With PBEsol+DMFT, we obtain for Mo₂Al₃ (I4/mmm) ((001) biaxial strain, ε = +2.4%) a largest long-lived d-shell local moment in the paramagnetic state of 0.105 μB, a largest instantaneous d-shell moment m_inst of 1.742 μB and a quasiparticle mass enhancement factor m*/m_b of 1.096. With r2SCAN+D4, we obtain for C4H9NO4S (Pc) a volume per atom of 9 Å^3/atom. In the lab, it shows a volume of 9.66 Å³/atom (133 K, diffraction).